Simulation summary

Experiment gives the (110) surface of GaSb (F-43m) an ionisation energy of 4.76 eV (single crystal, (110) face, photoelectric threshold). Within rev-vdW-DF2, a (1 1 0)-oriented zinc-blende gallium antimonide surface (13.2 Å thick) is found to have an ionization energy of 4.58 eV.
Within PBEsol, a neutral B interstitial in W3Mo2N5 (space group Cm) (30-atom cell, from the pure elements) is found to have a formation enthalpy of 2.95 eV.
ordered InAs₀.₂₅P₀.₅Sb₀.₂₅ (space group P4̄2m) was studied in WC (remark: doubtful: it includes the strain energy of another functional's geometry), where its mixing energy relative to In₄P₃Sb and In₄As₃Sb in the P4̄3m structure equals 1.898 meV/atom.
Within PBEsol, Si substituting for P in hexagonal Li3P (space group P63/mmc) (under +2% of biaxial strain in the (0001) plane, 1 in 18) is found to have a ΔE_sub of 2.59 eV.
Al_Si (site 1 of 5) in ordered Ge₀.₅Si₂.₅N₄ (space group Pm) (x_Al = 20%) was studied in r2SCAN, where its computed maximum gap around the Fermi energy equals 4.156 eV and its computed energy of the lowest unoccupied state relative to the highest occupied state equals 0.000 eV.
The (010) surface of monoclinic HfO2 (space group P21/c) (7.7 Å film) was studied in PBEsol, where its ionization energy equals 3.75 eV.
Within PBE, Al_Si in ordered Si₀.₅Ge₀.₅ (space group P3m1) (1/18 substitution) is found to have a unit-cell parameter a of 3.960 Å, a lattice constant c of 6.533 Å, a mean distance between the dopant and its 4 nearest neighbours of 2.471 Å and a relative change in mean atomic volume of 0.539 %.
In experiments on AuZn (CsCl type, Pm-3m), the band gap is 0 eV (a metal, no gap). Within PBEsol, AuZn (space group R3̄m) is found to have a computed E_g of 0.00 eV.
Within BLYP, Mn_Co in YCoGa₅ (space group P4/mmm) (1/4 substitution) is found to have an average DOS within approximately ±0.4 eV of the Fermi level of 0.389 states/eV per atom, a spin polarization P close to the Fermi level of -7.77 %, a net μ_spin per cell of 1.108 Bohr magnetons and a maximum site-projected spin moment of 1.646 Bohr magnetons.
Within PBEsol, a (0 1 0)-oriented ordered NbAs₀.₅P₀.₅ surface (space group Pc) (4.8 Å thick) is found to have a workfunction of 4.76 eV.
Within PET-OMat-S (machine-learned potential), YAl₃N₄ (space group Pmmm) is found to have a formation energy per atom of -1.14 eV atom⁻¹.
Within PBE, Bi_As in tetragonal dimanganese arsenide (1/8 substitution) is found to have an average DOS within approximately ±0.4 eV of the Fermi level of 0.715 states/eV per atom, a spin polarization P close to the Fermi level of -20.81 %, a net μ_spin per cell of 40.44 Bohr magnetons and a maximum site-projected spin moment of 3.151 Bohr magnetons.
Within PBEsol, a (0 1 0)-oriented Ti₂N₂O surface (space group Cc) (7.7 Å thick) is found to have an ionization energy of 6.33 eV.
a (1 0 0)-oriented CoFe surface (space group Cmmm) (9.7 Å thick) was studied in LDA (VWN), where its average DOS within approximately ±0.2 eV of the Fermi level equals 1.206 states/eV per atom, its spin polarization P close to the Fermi level equals -55.90 % and its maximum site-projected spin moment equals 2.832 Bohr magnetons.
a (112̄0)-oriented ordered InP₀.₅As₀.₅ surface (space group R3̄m) (5.9 Å thick) was studied in MS2 (remark: doubtful: it includes the strain energy of another functional's geometry), where its surface energy per unit area equals 0.81 J/m².
In experiments on bulk ZnS (zincblende, F-43m), the band gap is 3.7 eV (300 K). a (1 1 0)-oriented zinc-blende ZnS surface (space group F4̄3m) (13.3 Å thick) was studied in PBE0@PBE, where its computed lowest direct band-gap energy E_dir equals 4.293 eV.
Within PBE, V_Si (q = 0) (next to 1 Ge and 3 Si) in ordered Ge₀.₁₂₅Si₀.₈₇₅ (space group P4̄3m) (32 atoms/cell) is found to have a mean radial displacement of the defect's first coordination shell (positive outward) of -0.115 Å and a largest host-atom relaxation distance of 0.293 Å.
a (112̄0)-oriented ordered PbS₀.₅Se₀.₅ surface (space group R3̄m) (8.6 Å thick) was studied in PBE, where its CBM depth below vacuum equals 3.41 eV.
a (112̄0)-oriented PbCdSeTe surface (space group R3m) (6.5 Å thick) was studied in PBE, where its CBM depth below vacuum equals 3.34 eV.
Within r2SCAN, WTiS₄ (space group Imma) is found to have a ρ of 5.325 g/cm3, a mean distance to the closest neighbouring atom of 2.415 Å, a unit-cell parameter a of 6.657 Å, a lattice parameter b of 6.996 Å, a lattice constant c of 9.639 Å and a mean interatomic distance between titanium and its 6 nearest neighbouring atoms of 2.430 Å.
In experiments on Mo2N (I41/amd), the volume is 11.76 Å³/atom (diffraction). Within PET-MAD-S 1.6 (machine-learned potential), dimolybdenum nitride (Mo₂N) (space group R3̄m) is found to have a volume per atom of 11.9 A^3/atom.
ordered Al₂Sn₀.₅Si₀.₅O₅ (space group Amm2) was studied in LDA, where its mixing energy relative to Al₂SiO₅ and Al₂SnO₅ in the Cmcm structure equals 16.07 meV/atom.
a (112̄0)-oriented ordered Mg₀.₅Cd₀.₅S₀.₅Se₀.₅ surface (space group P3m1) (8.3 Å thick) was studied in RPBE+D3, where its CBM depth below vacuum equals 3.73 eV.
V_Ga (q = 0) (site 1 of 2) in Ga₂AlAs₃ (space group P2₁) (24 atoms/cell) was studied in vdW-DF-cx, where its computed maximum gap around the Fermi energy equals 0.616 eV and its computed energy of the lowest unoccupied state relative to the highest occupied state equals 0.000 eV.